{"compound": "CdIn₄Sb₄Se", "space_group": "R3m", "method": "r²SCAN", "density [g/cc]": 5.54, "signed distance to the hull of all other phases (positive above) [meV/atom]": 19, "atomization energy per atom [eV per atom]": 2.66, "electronic DOS g(E_F) [per eV per atom]": 0.00}
{"compound": "phenakite-type beryllium phosphorus nitride", "method": "DD-RSH-CAM", "calculated smallest vertical gap relative to the band gap E_g, both from DD-RSH-CAM [eV]": 0.30}
{"compound": "S₂Sc₂Se", "space_group": "Immm", "method": "r²SCAN", "maximum directional lattice thermal conductivity at 300 K from the Boltzmann transport equation with r2SCAN [W/mK]": 12.89, "proportion of κ_lat remaining with grain-boundary scattering in 50 nm grains at 300 K (r²SCAN meta-GGA) [%]": 48.7}
{"compound": "FeSi-type ruthenium monosilicide", "space_group": "P2₁3", "system": "temperature: 600", "method": "scattering in proportion to the density of states in r²SCAN with spin-orbit coupling", "thermopower of the undoped material at 600 K with DOS-proportional scattering [uV/K]": 66}
{"compound": "CeRbTe₂", "space_group": "R-3m", "method": "r²SCAN+rVV10", "K_0 [GPa]": 29}
{"compound": "AlO₆Y₃", "space_group": "Cmc2₁", "method": "r²SCANh", "ε(0)": 12.8}
{"compound": "Al₂CTe", "space_group": "I-42d", "method": "r²SCAN", "modulus of rigidity [GPa]": 60, "modulus of elasticity in tension [GPa]": 148}
{"compound": "Ba3In2Te2S4", "space_group": "Imm2", "method": "r²SCAN", "formation enthalpy [eV per atom]": -1.61}
{"compound": "N₂SeTh₂", "space_group": "P-3m1", "method": "HSE06", "calculated bandgap [eV]": 2.35}
{"compound": "edgarbaileyite (Hg₆O₇Si₂)", "system": "(021) facet", "method": "r²SCAN", "γ_surf [J/m2]": 0.44}
{"compound": "chalcopyrite cadmium tin diarsenide", "system": "temperature: 300", "method": "HSE06", "remark": "k-mesh untested", "κ_L along the highest-κ_L direction (BTE, HSE06, 300 K) [W/mK]": 9.45, "average isotopically pure lattice thermal conductivity at 300 K (BTE, HSE06) [W/mK]": 9.52, "HSE06 lattice thermal conductivity in the a direction at 300 K from the phonon BTE [W/mK]": 9.38, "bb component of the lattice thermal conductivity tensor at 300 K (BTE with HSE06 force constants) [W/mK]": 9.38, "HSE06 κ_ph(300 K) along the crystallographic c axis from the Peierls–Boltzmann equation [W/mK]": 9.45, "expt.": "thermal conductivity = 4 W/(m K) (298 K)"}
{"compound": "K3SbTe3", "space_group": "P213", "method": "r²SCAN", "maximum directional lattice thermal conductivity at 300 K from the Boltzmann transport equation with r2SCAN [W/mK]": 0.24}
{"compound": "Al₂SZr₄", "space_group": "C2/m", "method": "r²SCAN+rVV10", "calculated bandgap [eV]": 0.00}
{"compound": "C₃HfTa₂", "space_group": "Immm", "method": "r²SCAN", "formation enthalpy [eV per atom]": -0.84}
{"compound": "Ca3PdSi3", "space_group": "C2/m", "method": "r²SCAN", "atomic volume [Å³ per atom]": 21.6}
{"compound": "NaCl-type terbium monosulfide", "method": "r²SCAN", "atomic volume [Å³ per atom]": 21.2, "expt.": "volume = 20.98 Å³/atom (diffraction)"}